When a (102)-oriented surface of LaSnO in #129 is calculated with PBEsol, the surface energy is 0.75 J m⁻².

We ran r²SCANh on Mg32C15Sb in Im-3m and found that its E$_{f}$ is 0.19 eV per atom.

We ran r²SCAN+rVV10 on a (31$\bar{2}$)-oriented surface of ordered Mg$_{0.8}$Zn$_{0.2}$O in #12 and found that its ionization potential (IP) is 5.22 eV.

We ran RPBE on Cu$_{2}$Ta$_{4}$O$_{11}$ in #15 (compare: mixture) and found that its GGA-RPBE atomic volume is 12.88 Å3/atom and its E$_{form}$ (GGA-RPBE) is -2.213 eV per atom.

We ran r2SCAN on a (111)-oriented surface of Hg$_{3}$In in #221 (remark: on (111), O next to In, H to Hg) and found that its r2SCAN activation energy for dissociation of adsorbed H$_{2}$O is 1.54 eV, its H$_{2}$O dissociation barrier starting from the gas-phase molecule at the r2SCAN level is 1.36 eV and its H$_{2}$O dissociation TS energy (r2SCAN) is 1.359 eV.

When Mn$_{3}$FeCo$_{4}$ in #123 (face: (1 1 0)) is calculated with r2SCAN, the (110) surface energy (lowest-energy termination) is 2.45 J m⁻².

We ran r²SCAN+U+rVV10 on nickel tungsten oxide in #14 and found that its maximum local magnetic moment is 1.69 μ_B, its spontaneous magnetization is 0.00 T and its E(lowest non-FM order) − E(FM) is -5 meV per magnetic atom. In the lab, NiWO4 (P2/c) shows an ordered moment of 2.25 μB (for Ni, by neutron diffraction, on a single crystal).

When TiZn2Ga in P4/mmm is calculated with r2SCAN, the mean E$_{vac}$ for a set of vacancies is 1.71 eV.

We ran r²SCAN+rVV10 on Bi$_{3}$InO$_{6}$ in #36 and found that its average volume per atom is 15.7 Å3/atom.

We ran PBEsol on Ca3Pd4Ge4 in Immm and found that its average volume per atom is 18.5 Å3/atom.

When ordered HgSe$_{0.2}$S$_{0.8}$ in #156 is calculated with r²SCAN+rVV10, the particle flatness (Wulff model) is 1 and the weighted surface energy γ̄ (Wulff shape) is 0.336 J m⁻².

When a (211)-oriented surface of chalcopyrite AISe is calculated with r²SCAN+rVV10, the surface energy is 0.56 J m⁻².

We ran an optimally tuned hybrid (PBE-based) on sillenite-type Bi$_{12}$GeO$_{20}$ and found that its tuned short-range exact-exchange mixing parameter is 21.2 % and its spatial spread of the Wannier orbital on which the hybrid functional is tuned is 1.56 Å².

When Y$_{6}$Sb$_{5}$Se in #12 is calculated with r2SCAN, the average volume per atom is 28.9 Å3/atom.

We ran r2SCAN on Os$_{2}$Ge$_{3}$ in #116 and found that its net spin moment is 0.00 μ_B/atom.

When La2Be2O5 in C2/c is calculated with HSE06, the computed minimum direct band gap is 5.70 eV.

When a (0001)-oriented surface of Sr$_{2}$Rh$_{3}$Zn in #166 is calculated with RPA, on RPBE's structures, the E$_{ads}$^RPA(CO) is -2.94 eV.

We ran r2SCAN on YCu3Ni4O12 in Im-3 and found that its shear modulus G is 101 GPa and its elastic modulus (E) is 264 GPa.

When USnTe$_{4}$ in #44 is calculated with r²SCAN+rVV10, the average volume per atom is 33.6 Å3/atom.

When DyHI$_{2}$ in #194 is calculated with r²SCAN+rVV10 (remark: 4f moments left out), the net spin moment is 0.00 μ_B/atom.

We ran PBEsol on MoTe in #176 and found that its shear modulus G is 11 GPa and its elastic modulus (E) is 29 GPa.

When ZrTi$_{2}$N in #65 is calculated with r2SCAN, the E$_{f}$ is -1.11 eV per atom.

We ran r2SCAN on the neutral $\mathrm{V_{O}}$ defect in Li$_{2}$NiSn$_{3}$O$_{8}$ in #166 and found that its change in total cell magnetization due to one vacancy is 0.00 μ_B.

When a (111)-oriented surface of YZr$_{3}$N in #221 is calculated with r2SCAN, the surface energy is 1.30 J m⁻².